tetragonal yttrium indium gallium nitride Y₃In₂GaN₆ in P4mm / revPBE (remark: doubtful: it includes the strain energy of another functional's geometry) / energy of formation -0.6 eV per atom
Sr2HfTiO6 in Pmm2 / PBEsol / lowest optical phonon at the zone centre (negative if imaginary) -143.7 cm⁻¹
hexagonal WO3 in P6/mmm, +3% shear strain between [11-20] and [1-100] / PBE (remark: doubtful) / hole mass (harmonic mean over directions) 1.931 m_e
PdNi3Si4 in R3 / MACE-MPA-0 (machine-learned potential) / shear modulus (Hill average) 51.36 GPa / Young's modulus (Hill average) 140.4 GPa / elastic constant C11 244.4 GPa / elastic constant C12 134.3 GPa / elastic constant C13 145.6 GPa / elastic constant C33 242.4 GPa
PbCdI4 in P3m1, +3.6% biaxial strain in the (0001) plane, other dimensions held / LDA (remark: without LO-TO splitting) / top optical phonon 131 cm⁻¹
SnGeO2 in Cmc21 / rev-vdW-DF2 / hole mass (harmonic mean over directions) 1.008 m_e
tetragonal Cd1 Pb1 S1 Te1 in P4/mmm / PBEsol / density of states within about 0.2 eV of the Fermi level 0.147 states/eV per atom
SiSn in P63/mmc / r2SCAN / bulk modulus 68 GPa
monoclinic tungsten molybdenum oxide WMoO₆ in Pc, sheared by +3.6% between the [001] and [010] axes / HSE06@PBE / theoretical band gap 3.3 eV
monoclinic As8 Ge3 K4 Na4 Si1 in C2 / PBEsol+D3 (remark: doubtful: the k-points may have missed a band edge, or a crossing of bands) / mean electron mass 0.15 electron masses
trigonal Pt1 S1 Se3 Sn1 in P3m1 / LDA / density of states within about 0.2 eV of the Fermi level 0.098 states/eV per atom
BiYO2Te in I4mm, +2.4% uniaxial strain along [100] / PBE+D3(BJ) / volume 20 Å³ per atom
tetragonal BST50 (BaSrTi₂O₆) in I4mm, -2% [100] uniaxial strain / PBEsol / lattice constant c 8.047 Å / density 5.652 g/cm³ / mean distance to the nearest neighbour 2.066 Å / shortest distance from Ba to its first shell of neighbours 2.728 Å / longest distance from Ba to its first shell of neighbours 2.854 Å / mean transverse strain 0.684 %
cubic Bi3 La4 Sb1 in Pm-3m / PBE / lattice constant a 6.622 Å / density 7.458 g/cm³ / mean distance to the nearest neighbour 3.311 Å
CuSe in F-43m, on the lattice of CuS / PBEsol / density of states within about 0.2 eV of the Fermi level 0.621 states/eV per atom / mean Fermi velocity 6.584 10⁵ m/s / elastic constant C11 152.1 GPa / elastic constant C12 166.6 GPa / elastic constant C44 -5.42 GPa
orthorhombic tantalum niobium oxide TaNbO₅ in Cmcm / HSE06 / theoretical smallest direct gap 2.635 eV
monoclinic zirconium tetrachloride (ZrCl₄) in P2/c, -0.75% biaxial strain parallel to (010) / HSE06@PBE / theoretical band gap 5.2 eV
tetragonal Ca2 Cu1 O4 Sb1 in P4/mmm, at 10 GPa / PBE / lattice constant a 4.098 Å / lattice constant c 6.033 Å / density 5.401 g/cm³ / mean distance to the nearest neighbour 2.155 Å / shortest distance from Sb to its first shell of neighbours 2.049 Å / longest distance from Sb to its first shell of neighbours 2.049 Å
half-Heusler ScNiSb in F-43m / PBE / theoretical band gap 0.3 eV [observed: band gap 0.38 eV (Arrhenius fit of resistivity)]
stishovite (silica) in P4₂/mnm / PBEsol (remark: without LO-TO splitting) / top optical phonon 926 cm⁻¹ [observed: highest zone-centre phonon 967 cm⁻¹ (rutile (stishovite), Raman scattering)]
monoclinic iron nickel tungsten oxide FeNi₄W₃O₁₆ in C2 / r2SCAN / net moment 0.5 μB per atom
cubic BaMoO₃, at 5 GPa / PW91+U / density of states within about 0.2 eV of the Fermi level 0.386 states/eV per atom
PtPd3Ni2Si3 in Amm2, +1% uniaxial strain along [100] / LDA (VWN) / density of states within about 0.2 eV of the Fermi level 0.222 states/eV per atom
HfZrGe2O8 in C222 / r2SCAN (remark: doubtful) / hole mass (harmonic mean over directions) 4.393 m_e